First-principles data

GGA-PBEsol gives double perovskite Ba₂LiReO₆ a mean atomic volume of 13.2 Å3/atom.
PBEsol+D3(BJ) gives BeCl₂ (beryllium chloride) [P3̄m1] a mean atomic volume of 16.3 Å3/atom. As measured, BeCl2 (Ibam) has a volume of 22.58 Å³/atom (diffraction).
PET-OMat-S+D3(BJ) (machine-learned potential) predicts that Zn₂SeS [Pmn2₁] has a mean atomic volume of 21.0 Å3/atom.
GGA-PBEsol gives HfTiS4 [Cmmm] a mean atomic volume of 20.6 Å3/atom.